At the PBE level, a Na_Li center (next to 5 Li and 4 N) in Nb2Li16N8O (R-3, No. 148) (1 of 16 replaced) shows a substitution energy E_sub of 1.50 eV.

According to LDA, the (010) surface of NbW2SiGe5 (Cm) (9.3 Å film) has a WF of 4.54 eV.

At the rev-vdW-DF2 level, a Cu_Ni center (next to 7 Fe and 5 Ni) in FeNi (Fmmm, No. 69) (dopant: Cu, 25%) shows a density of states within about 0.4 eV of the Fermi energy of 0.893 states/eV per atom, a spin polarization near the Fermi level of -34.17 %, a M_tot per cell of 11.74 Bohr magnetons and a maximum site-projected spin moment of 2.545 Bohr magnetons.

At the PBE level, NaI (F-43m, No. 216) shows an incompressibility of 11 GPa. Measurements on NaI (rocksalt, Fm-3m) find a bulk modulus of 15.1 GPa (293 K).

According to LDA, Cr2Nb2CN(110) surface (P4mm, No. 99) (slab thickness = 8.5 Å) (remark: doubtful) has a surface energy γ of 2.32 J m⁻².

According to PBE+D3(BJ), an atomically thin sheet of PtSSe (P21/m, No. 11) (2 monolayers) has an energy of cleavage of 0.63 J m⁻².

According to PBEsol, the (11-20) surface of Pb3Cd2S3Te2 (R3m) (8.4 Å film) has a surface energy γ of 0.28 J m⁻².

At the PBEsol level, bcc W(110) surface (slab thickness = 11.2 Å) shows a WF of 4.88 eV. Experiment gives it a work function of 5.25 eV (bcc, (110) face, thermionic emission).

At the r2SCAN+rVV10 level, trigonal Se (P3221) shows a calculated largest energy gap near the Fermi level of 0.749 eV and a calculated energy separation between the highest filled and lowest empty states of 0.749 eV. Experiment gives Se (P3221) a band gap of 1.74 eV.

At the PET-OMat-S (machine-learned potential) level, CoRh(11-20) surface (P-6m2, No. 187) (slab thickness = 7.9 Å) shows a surface energy γ of 2.36 J m⁻².

According to r2SCAN+rVV10, an atomically thin sheet of VHfS4 (P2/m, No. 10) (2 monolayers) has a WF of 6.16 eV.

According to PBE, a v_Sn⁰ center (next to 4 Sn) in ordered Ge0.125Sn0.875 (P-43m, No. 215) (32-atom supercell, Sn-rich conditions) (remark: doubtful) has a defect formation enthalpy ΔH_f of 1.71 eV.

According to LDA, an atomically thin sheet of GeGaSbTe4 (R3m, No. 160) (2 monolayers) (remark: doubtful) has a WF of 5.08 eV.

According to PBEsol, an O_i⁰ center in HfSiO4 (Pmn21, No. 31) (calculated in a cell of 48 atoms) has a maximum host-atom displacement Δr_max of 0.794 Å.

According to PW91, hcp Cu(0001) surface (slab thickness = 10.5 Å) (remark: doubtful: it includes the strain energy of another functional's geometry) has a surface energy γ of 1.49 J m⁻². As measured, Cu (Fm-3m) has a mean surface energy of 1.725 J/m² (crystal-vapor).

At the r2SCAN+rVV10 level, a Re_W center (site 1 of 2) in ordered Mo0.25W0.75S2 (Imm2, No. 44) (1 of 6 replaced) shows a calculated largest energy gap near the Fermi level of 0.504 eV and a calculated energy separation between the highest filled and lowest empty states of 0.000 eV. In experiments on Mo0.25W0.75S2 (alloy, P63/mmc), the optical gap is 1.9 eV (1 layer, reflectance contrast at room temperature).